First-principles data

compound; symmetry; system; functional; remark; result; experiment
ZrTiO4; C2, no. 5; +1.5% (001) biaxial strain; DD-PBE0; -; computed bandgap energy 4.64 eV; unstrained ZrTiO4 (alloy, Pbcn): band gap = 3.65 eV (diffuse reflectance at room temperature)
CdCu2Zn2Se5; R3m; -; SevenNet-l3i5 (machine-learned potential); -; heat of formation -0.41 eV per atom; -
CoSi2; I4/mcm; -; SCAN+rVV10; -; D(E) averaged from about 0.2 eV below to about 0.2 eV above EF 0.312 states/eV per atom; -
MgCd2S3; P-3m1; -1% biaxial strain in the (0001) plane; r2SCANh; -; computed min. direct gap 2.595 eV; -
Hg4S2SeTe; I-4, no. 82; -; PBEsol; without LO-TO splitting; highest optical phonon frequency at Γ 256 1/cm; -
SbCu; P63/mmc; -; TM; -; heat of formation -0.01 eV per atom; -
LiHF2; R-3m, no. 166; -; r2SCAN; -; "lowest zone-center optical phonon frequency (negative if imaginary) 163.1 1/cm; mean high-frequency relative permittivity 1.879; orientationally averaged refractive index in the long-wavelength limit 1.371; birefringence (ne − no) 0.097"; refractive index = 1.319 (at 589 nm, middle principal value)
SrSnP; P4/nmm, no. 129; -; r2SCAN; -; heat of formation -0.88 eV per atom; -
Li2ThGeS4; P2/m, no. 10; -; TASK; -; electron effective mass m* 0.94 m_0; -
InSiS3; P-31m, no. 162; +0.5% (0001) biaxial strain; HSE06+D3; -; relative change in the (0001) interplanar spacing -0.066 %; -
BaSrSb2O4Cl2; Amm2, no. 38; -; r2SCAN; -; "density ρ 5.005 g/cm³; mean nearest-neighbour (NN) spacing 2.402 Å; unit-cell edge length a 5.497 Å; b 5.757 Å; cell length c 12.65 Å; Sr–neighbour distance averaged over the 4 closest atoms 2.564 Å"; -
PdNi2Ga; P4/mmm, no. 123; at the lattice parameters of PdNi2Al; r2SCAN; without LO-TO splitting; highest optical phonon frequency at Γ 271 1/cm; -